Simulation summary

GaAl2P2As (P3m1, #156), ε_biax = +3% in the (0001) plane by PBEsol => harmonic average of the effective mass of holes over crystal directions 0.243 m₀, strain energy 19.78 meV per atom, mean biaxial stress (tension positive) 4.834 GPa
β-Sn (I41/amd) by PBEsol => lowest optical-branch frequency at the BZ center (negative for an imaginary mode) 43.97 cm^-1, phonon contribution to the basal-plane electrical resistivity at 300 K 8.586 uOhm cm, e-ph resistivity at 300 K (I ∥ c) 13.83 uOhm cm, electron-phonon coupling constant λ 0.776, mean free path of electrons at 300 K 9.145 nm [experimental value: resistivity = 9.9 μΩ cm (β, single crystal, in the basal plane, 298 K), resistivity = 13.3 μΩ cm (tetragonal, along c, 298 K), electron–phonon coupling constant = 0.6 (by McMillan's formula)]
rock-salt YN (Fm-3m, #225) by PBEsol => volume 14 Å3/atom [experimental value: volume = 14.65 Å³/atom (diffraction)]
YGa2 (P6/mmm, #191) by PBE => density of states N(E) averaged over approximately E_F ± 0.2 eV 0.429 states/eV per atom, ⟨v_F⟩ 6.286 10⁵ m/s
VWCN (P3m1, #156) by PBEsol => Debye temperature from elastic constants 755.9 K
Zn3Ga2 (R-3m, #166) by MACE-MPA-0 (machine-learned potential) => ΔH_f 0.1 eV atom⁻¹
cubic CdTe, at p = 1.5 GPa by PBE0 => calculated band-gap energy 2.3 eV [experimental value: CdTe (F-43m) at ambient pressure: band gap = 1.56 eV (0 K)]
Co2HfSi2 (I4/mmm, #139) by LDA => volume 13 Å3/atom
MoNbSi (P3m1, #156) by r2SCAN => ρ_0λ averaged over transport directions 8.608 10⁻¹⁶ Ω m², ρ_0λ within the basal plane 8.386 10⁻¹⁶ Ω m², c-axis resistivity–mean free path product 9.087 10⁻¹⁶ Ω m², Poisson's ratio from the Hill-averaged bulk and shear moduli 0.373, longitudinal acoustic velocity (polycrystalline average) 5.759 km s⁻¹, aggregate shear-wave velocity V_S 2.594 km s⁻¹
Cu3ScGa2O6 (C2/m, #12) by LDA (remark: doubtful) => harmonic average of the effective mass of holes over crystal directions 5.058 m₀
NbVC2 (P-6m2, #187) by r2SCAN => ρ(300 K) 26 uOhm cm
α-CaF2, ε_biax = +1% in the (111) plane by LDA => harmonic average of the effective mass of holes over crystal directions 1.920 m₀
orthorhombic PtSi (Pnma) by LDA => volume 15 Å3/atom [experimental value: volume = 14.95 Å³/atom (diffraction)]
CoTe2 (Pnnm, #58) by PBEsol => density of states N(E) averaged over approximately E_F ± 0.2 eV 0.836 states/eV per atom, spin polarisation in the vicinity of the Fermi level -5.20 %, highest spin moment of any atom 0.294 Bohr magnetons
pyrite-type OsSe2 by PBE (remark: doubtful) => density of states N(E) averaged over approximately E_F ± 0.4 eV 0.085 states/eV per atom
GaBP2 (P3m1, #156), +3.6% (0001) biaxial strain, out-of-plane dimension fixed by PBEsol (remark: doubtful) => conduction-band effective mass 0.33 m₀